First-principles data

At the rev-vdW-DF2 level, an atomically thin sheet of orthorhombic TlI (1L) shows a formation enthalpy of -0.75 eV per atom.
According to PW91, the neutral Li_Be defect in Be₂Li (Fd3̄m) (48-atom supercell) has a N(E) within ~0.4 eV of EF of 0.267 states/eV per atom.
According to PBE+D4, the (10-10) surface of KTlCl2 (P-3m1) (7.5 Å film) (remark: doubtful: it includes the strain energy of another functional's geometry) has a γ_surf of 0.22 J/m2.
At the GGA-PBE level, MnP-type PdSn shows a N(E) within ~0.2 eV of EF of 0.233 states/eV per atom.
According to WC, KNi₂Se₂ (I4/mmm) has a formation enthalpy of -0.50 eV per atom.
According to PET-OMat-S (machine-learned potential), HfTiBN (R3m) has a C44 of 146.3 GPa.
According to r²SCAN, the C_N defect (next to 1 Al and 3 In) in ordered In₀.₅Al₀.₅N (R3m) (1 out of 14) has a cell spin magnetic moment of 0.997 μ_B and a largest on-site spin moment of 0.250 μ_B.
At the GGA-PBEsol level, Fe (Fm-3m) (remark: doubtful) shows a lattice parameter along the a axis of 3.421 Å, a mass density of 9.261 g/cc, a mean nearest-neighbour distance of 2.419 Å and a shortest interatomic distance d_min of 2.419 Å. Experimentally, it has a = 3.59 Å (fcc, metastable fcc phase). Experimentally, Fe (alpha, Im-3m) has a density of 7.874 g/cm³.
According to PBE+D3(BJ), an atomically thin sheet of 2H-PbI₂ (1L) has a formation enthalpy of -0.87 eV per atom.
At the LDA level, an atomically thin sheet of ordered SnS₀.₅Se₀.₅ (Pmc2₁) (3 monolayers) (remark: doubtful) shows an electron affinity of 3.96 eV.
At the GGA-PBEsol level, RuCuAl₄ (P2₁/m) shows a shortest interatomic distance d_min of 2.477 Å.
According to PBE+D3(BJ), an atomically thin sheet of ordered In₀.₅Ga₀.₅Se (P3̄m1) (4 monolayers) has an electron affinity of 4.73 eV.
At the PBE+D3(BJ) level, an atomically thin sheet of Sn₂Ge₂SeS₇ (remark: doubtful: it includes the strain energy of another functional's geometry) shows a formation enthalpy of -0.32 eV per atom.
According to GGA-PBEsol, Ru substituting for Ti in TiVAl2O6 (R-3) (1 in 4) has a lattice parameter along the a axis of 4.956 Å, a c of 14.13 Å, an average bond length at the dopant site (6 nearest neighbors) of 2.065 Å and a change in cell volume per atom of -0.076 %.
According to r²SCAN, the neutral Sc_Y defect in YScN₂ (P4/mmm) (32-atom supercell, referenced to the pure elements) has a formation energy of -0.50 eV.
According to GGA-PBE, InAl₂P₂As (P3m1) has a computed largest gap near EF of 1.417 eV and a computed gap between the highest occupied and lowest unoccupied levels of 1.417 eV.
At the GGA-PBEsol level, the (110) surface of CsCl-type CoSi (Pm-3m) (9.7 Å film) shows a N(E) within ~0.2 eV of EF of 0.647 states/eV per atom, a spin polarization near the Fermi level of -2.13 % and a largest on-site spin moment of 0.503 μ_B.
According to rev-vdW-DF2, an atomically thin sheet of α-GeS (1L) has an E_vac − E_VBM of 5.13 eV. Experiment gives GeS (orthorhombic (GeS-type, Pnma)) an ionisation energy of 5.7 eV (photoemission).
At the PBE+D3(BJ) level, the Sb_Te defect in a sheet of GaTe (1 out of 18) shows an electron work function of 5.09 eV.
At the MACE-MPA-0 (machine-learned potential) level, the neutral V_O defect in CsIO₃ (R3m) (35-atom supercell, referenced to the pure elements) shows a formation energy of 1.89 eV.
At the r²SCAN level, the Al_Ge defect in NbTi₃Si₂Ge₂ (Pmmm) (doped with 25% aluminum) shows a N(E) within ~0.4 eV of EF of 0.565 states/eV per atom.
At the PBE+D3(BJ) level, Mo₄Se₄TeS₃ (Cm) shows a lattice parameter along the a axis of 26.09 Å, a length of lattice vector b of 3.256 Å and a c of 5.621 Å.
According to GGA-PBEsol, Bi substituting for Ta (3-fold site) in TaTiN2 (P-6) (16.7% Bi) has a lattice parameter along the a axis of 5.196 Å, a c of 5.642 Å, an average bond length at the dopant site (3 nearest neighbors) of 2.426 Å and a change in cell volume per atom of 2.747 %.
According to GGA-PBE, the ordered W₀.₇₅Mo₀.₂₅ (010) surface (Immm) (9.0 Å slab) has an electron work function of 4.74 eV.